Simulation summary

## InGaAlN3 (space group P3m1)
PBEsol results
c13: 97.61 GPa
c33: 336.9 GPa
c44: 64.97 GPa
Poisson's ratio (Voigt–Reuss–Hill average): 0.293
calculated Vickers hardness (empirical relation): 12.23 GPa
polycrystalline longitudinal sound velocity: 6.982 km s⁻¹

## alpha-cristobalite SiO2
PBEsol results
remark: doubtful
V/N: 15.0 Å3/atom
experimental value: volume 14.35 Å³/atom (diffraction)

## MnFe5Co (space group Cm)
SevenNet-l3i5 (machine-learned potential) results
bulk elastic modulus: 160 GPa

## ScAuGa (space group P63mc)
PET-MAD-S 1.6 (machine-learned potential) results
remark: without LO-TO splitting
ω_max(Γ): 236 cm⁻¹